First-principles data

Formula & Symmetry & Case & Method & Volume per atom [Å³/atom] & lab value \\
\hline
NiPt2Co & Cmmm & - & PET-OMat-S (machine-learned potential) & 13 & - \\
Mo3RuSi8 & Cmmm & - & GGA-PBEsol & 15 & - \\
alpha-Nb2C & Pnma & [010] axis strained uniaxially by +0.8% & GGA-PBEsol & 14 & - \\
Ni3CoSi8 & Cmmm & - & MACE-MPA-0 (machine-learned potential) & 13 & - \\
Ga6InSb7 & R3m & - & RPBE & 33 & - \\
Pt2Co2GeSi3 & Pm & +1.2% biaxial strain in the (001) plane & PET-MAD-S 1.6 (machine-learned potential) & 14 & - \\
ordered W0.5Mo0.5S3 & Amm2 & - & rVV10 & 23 & - \\
In4BP5 & Cm & -1% biaxial strain in the (001) plane & GGA-PBE & 23 & - \\
SnO2 & P4_2/nmc & - & vdW-DF-cx & 12 & SnO2 (P42/mnm): volume 11.97 Å³/atom (diffraction) \\
RuTiHfN3 & P3m1 & - & RPBE & 11 & - \\
Ni2CuO4 & Fd-3m & under biaxial strain of +0.8% in the (001) plane & GGA-PBEsol & 9 & - \\
Al3Cu & Pm-3m & - & GGA-PBEsol & 15 & - \\
wurtzite AgBr & P63mc & - & PW91 & 31 & AgBr (Fm-3m): volume 24.04 Å³/atom (diffraction) \\
rutile GeO2 & P42/mnm & +1.5% uniaxial strain along [110] & rigid-ion Morse (force field) & 9 & unstrained GeO2 (P42/mnm): volume 9.21 Å³/atom (diffraction) \\
BiSr3NaO6 & R-3c & [1-100] axis strained uniaxially by -1.2% & MACE-MPA-0 (machine-learned potential) & 16 & - \\
InCu3Sr2O7 & Pmmm & - & GGA-PBEsol & 12 & - \\